As measured, Cu3PSe4 (Pmn21) has a band gap of 1.4 eV (powder, 295 K, diffuse reflectance).
Q: What does HSE06 give for enargite-type Cu₃PSe₄?
A: The calculated widest gap near the Fermi level is 1.071 eV and the calculated gap between filled and empty levels is 1.071 eV.

When undoped Ag0.5In0.5ZnS2 (alloy) is measured, the optical gap is 1.95 eV (solid solution of ZnS and AgInS2).
Task: estimate the DD-r2SCANH result for Cu replacing Zn in AgZn₂InS₄ in No. 121 (1 in 10).
Answer: calculated widest gap near the Fermi level 1.341 eV, calculated gap between filled and empty levels 0.965 eV, net spin moment of the cell 1 μB and largest spin moment on one atom 0.501 μB

Q: What does HSE06 give for GeSi8C in Cm?
A: The calculated widest gap near the Fermi level is 0.290 eV and the calculated gap between filled and empty levels is 0.290 eV.

Q: What does r2SCAN+D3(BJ) give for Sc₂Bi₃SbTe₉ in No. 8?
A: The calculated widest gap near the Fermi level is 1.080 eV and the calculated gap between filled and empty levels is 1.080 eV.

Q: What does SOGGA11-X give for Te replacing Ge (6-fold site) in post-titanite CaGe₂O₅ (1 in 8)?
A: The calculated widest gap near the Fermi level is 4.790 eV and the calculated gap between filled and empty levels is 4.790 eV.

Task: estimate the rSCAN result for IrGaS in No. 31.
Answer: calculated widest gap near the Fermi level 0.825 eV and calculated gap between filled and empty levels 0.825 eV

Task: estimate the r2SCANh result for Hg replacing Cd in ordered Cd₀.₂₅Zn₀.₇₅Se₀.₅Te₀.₅ in No. 156 (1 in 4).
Answer: calculated widest gap near the Fermi level 0.843 eV and calculated gap between filled and empty levels 0.843 eV

As measured, Cs2TeBr6 (Fm-3m) has an optical gap of 2.68 eV (powder, UV-visible absorption).
Task: estimate the HSE06 result for vacancy-ordered double perovskite Cs2TeBr6 in Fm-3m.
Answer: calculated widest gap near the Fermi level 2.739 eV and calculated gap between filled and empty levels 2.739 eV

Task: estimate the HSE06 result for ordered Mo₀.₅W₀.₅O₃ in No. 99.
Answer: calculated widest gap near the Fermi level 1.120 eV and calculated gap between filled and empty levels 1.120 eV

Q: What does r2SCAN give for a neutral vacancy on the Pd sublattice in Li₂PdTeO₆ in No. 146 (40-atom cell)?
A: The calculated widest gap near the Fermi level is 2.133 eV and the calculated gap between filled and empty levels is 0.080 eV.

Q: What does DSH give for Cs replacing Rb (12-fold site) in Rb₃CrH₆ in No. 225 (1 in 12)?
A: The calculated widest gap near the Fermi level is 6.059 eV, the calculated gap between filled and empty levels is 6.059 eV, the net spin moment of the cell is 12 μB and the largest spin moment on one atom is 3.179 μB.

Q: What does HISS give for neutral antisite Ag on the Rb sublattice in ordered Rb₀.₅Li₀.₅AgBr₂ in No. 23 (32-atom cell)?
A: The calculated widest gap near the Fermi level is 3.167 eV and the calculated gap between filled and empty levels is 3.167 eV.

Task: estimate the r2SCAN+rVV10 result for In₂GaAl₃Sb₆ in No. 1.
Answer: calculated widest gap near the Fermi level 0.926 eV and calculated gap between filled and empty levels 0.926 eV

Measurements on SiC (P63mc) find a band gap of 2.86 eV (6H, 298 K, indirect).
Task: estimate the optB86b-vdW result for 6H-SiC in No. 186.
Answer: calculated widest gap near the Fermi level 2.055 eV and calculated gap between filled and empty levels 2.055 eV

Task: estimate the r2SCAN+rVV10 result for a neutral B vacancy in RaCuB2O5 in C2 (27-atom cell).
Answer: calculated widest gap near the Fermi level 2.030 eV and calculated gap between filled and empty levels 0.721 eV

Task: estimate the rMS-RPBEl result for Si5Ge3Sn2 in Imm2.
Answer: calculated widest gap near the Fermi level 0.284 eV and calculated gap between filled and empty levels 0.284 eV